When TaTiVMo5 (I4mm) is calculated with HSE06 hybrid DFT, the mean density of states in a window of roughly ±0.2 eV centred on E_F is 0.581 states/eV per atom.

We ran PET-OMAD-S+D3(BJ) (machine-learned potential) on trigonal HfW₂Se₈ (#164) (remark: doubtful: it relaxed to a cell whose proportions differ from the given one's by over 8%) and found that its elastic tensor component C11 is 58.89 GPa, its elastic tensor component C12 is 67.13 GPa, its elastic tensor component C13 is 22.54 GPa, its elastic tensor component C33 is 30.82 GPa and its elastic tensor component C44 is 13.27 GPa.

We ran LAK on orthorhombic ScMn₂B₆ (#71) (FM ordering) and found that its mean density of states in a window of roughly ±0.4 eV centred on E_F is 0.300 states/eV per atom, its spin polarization near E_F is -11.60 % and its largest single-site spin moment (m_max) is 2.089 μ_B.

When monoclinic CaNbVO₆ (#8) ([010], [100] shear strain component = +4.5%) is calculated with TASK (remark: doubtful), the electron effective mass is 2.65 m0.

We ran MACE-MPA-0 (machine-learned potential) on tetragonal La₂Ni₄P₃ (#119) and found that its volume is 17 Å^3/atom.

We ran r²SCAN+rVV10 on monoclinic TlNbOBr₄ (#5) (-0.8% biaxial strain parallel to (010)) and found that its maximum first-shell bond length around bromine is 2.561 Å and its ε_⊥ (normal to the (010) plane) is 0.301 %.

When monoclinic Ir₂Ni₂Ge₃Si (#6) is calculated with DFT (PBEsol), the volume is 14 Å^3/atom.

When Fe2Pd3Ni3 (Pmmm) (-3% biaxial strain in the (001) plane) is calculated with vdW-DF, the mean density of states in a window of roughly ±0.2 eV centred on E_F is 0.795 states/eV per atom, the spin polarization near E_F is -61.88 % and the largest single-site spin moment (m_max) is 3.090 μ_B.

We ran MACE-MPA-0 (machine-learned potential) on monoclinic Ga₄SbAs₃ (#8) (+3% strain along the [001] axis, no transverse cell relaxation) and found that its E_strain is 6.563 meV atom⁻¹ and its applied uniaxial stress (σ > 0 for tension) is 2.705 GPa.

When hexagonal BaAl₂Ga₂O₇ (#176) (at a pressure of 6 GPa) is calculated with DFT (PBEsol), the volume is 12 Å^3/atom.

When monoclinic NbRu₃O₈ (#12) (ε_biax = +2% in the (001) plane, all other strains zero) is calculated with r2SCAN meta-GGA, the mean NN distance is 1.996 Å, the distance from niobium to the closest atom in its first coordination shell is 2.012 Å and the maximum first-shell bond length around niobium is 2.013 Å.

We ran DFT-LDA on AgMnSe2 (R3m) (remark: doubtful: it relaxed to a cell whose proportions differ from the given one's by over 8%) and found that its mean density of states in a window of roughly ±0.2 eV centred on E_F is 0.522 states/eV per atom, its average v_F is 2.722 10⁵ m/s, its spin polarization near E_F is -37.41 %, its largest single-site spin moment (m_max) is 2.119 μ_B, its MAE per atom (> 0 for easy axis) is -0.191 meV atom⁻¹ and its uniaxial magnetocrystalline anisotropy constant K_u (positive for easy axis) is -1.686 MJ/m³.

We ran r2SCAN meta-GGA on tetragonal Fr₂CuF₅ (#123) and found that its spin polarization near E_F is 69.42 % and its largest single-site spin moment (m_max) is 1.081 μ_B.

We ran DFT (PBEsol) on hexagonal Mn₆Bi₂P (#189) (AFM, alternating (0001) planes) and found that its length of lattice vector a is 6.545 Å, its unit cell dimension c is 3.781 Å, its ρ_calc is 9.218 g/cm3 and its mean NN distance is 2.417 Å.

We ran AM05 on famatinite-type In₃GaAs₄ (+3% strain along the [001] axis, no transverse cell relaxation) and found that its calculated bandgap energy is 0.0 eV. As measured, unstrained In0.75Ga0.25As (alloy, F-43m) has a band gap of 0.57 eV (12 K, band-to-band photoluminescence peak).

When tetragonal Hg₂SeTe (#115) (P4̄m2 ordering, 67% unlike pairs) is calculated with DFT-LDA (remark: doubtful: it includes the strain energy of another functional's geometry), the relative energy taking the P4̄m2 atomic ordering with 33% unlike-species pairs as zero is 2.839 meV atom⁻¹.